At the PET-OMAD-S (machine-learned potential) level, tetragonal ordered Sn<sub>0.5</sub>Ge<sub>0.25</sub>Si<sub>0.25</sub> in #115 ((001) biaxial strain, ε = -1.5%) shows a cell volume per atom of 27 Å^3/atom.

At the DFT (LDA) level, tetragonal Al<sub>4</sub>Rh<sub>2</sub>MoNb in #115 shows a cell volume per atom of 15 Å^3/atom.

At the revTPSS level, NiAs-type SnPt ((0001) biaxial strain, ε = +0.75%) shows a cell volume per atom of 20 Å^3/atom. Measurements on unstrained SnPt (P63/mmc) find a volume of 19.78 Å³/atom (diffraction).

At the DFT (r2SCAN) level, tetragonal MoV<sub>7</sub> in #139 shows a cell volume per atom of 14 Å^3/atom.

According to r2SCAN+SOC, monoclinic WGeSi in #15 has a cell volume per atom of 14 Å^3/atom.

According to TM, tetragonal Ga<sub>2</sub>PdLaSi in #107 has a cell volume per atom of 19 Å^3/atom.

At the BEEF-vdW level, tetragonal Ru<sub>2</sub>YP<sub>2</sub> in #139 shows a cell volume per atom of 16 Å^3/atom.

According to MS1, rhombohedral Hf<sub>3</sub>S in #167 has a cell volume per atom of 20 Å^3/atom.

At the DFT (r2SCAN) level, orthorhombic RuB<sub>2</sub> shows a cell volume per atom of 9 Å^3/atom. In the lab, it shows a volume of 8.97 Å³/atom (diffraction).

At the MACE-MPA-0+D3(BJ) (machine-learned potential) level, monoclinic ordered Cd<sub>0.5</sub>Hg<sub>0.5</sub>Se<sub>0.5</sub>S<sub>0.5</sub> in #9 shows a cell volume per atom of 27 Å^3/atom.

At the hybrid DFT (HSE06) level, orthorhombic ordered Ge<sub>0.5</sub>Sn<sub>0.5</sub> in #53 shows a cell volume per atom of 29 Å^3/atom.

At the hybrid DFT (HSE06) level, orthorhombic CuIrTi in #63 shows a cell volume per atom of 14 Å^3/atom.

According to DFT (PBEsol), orthorhombic AgTi in #51 has a cell volume per atom of 16 Å^3/atom. Experiment gives AgTi (P4/mmm) a volume of 17.17 Å³/atom (diffraction).

At the DFT (PBEsol) level, orthorhombic ZnAs in #61 (at 8 GPa) shows a cell volume per atom of 17 Å^3/atom. Measurements on ZnAs (Pbca) at ambient pressure find a volume of 19.46 Å³/atom (100 K, diffraction).

At the rev-vdW-DF2 level, orthorhombic Co<sub>5</sub>IrTa<sub>2</sub> in #38 shows a cell volume per atom of 12 Å^3/atom.

According to PBEsol+D3(BJ)+U, Zn4SSeTe2 in I-42m has a cell volume per atom of 23 Å^3/atom.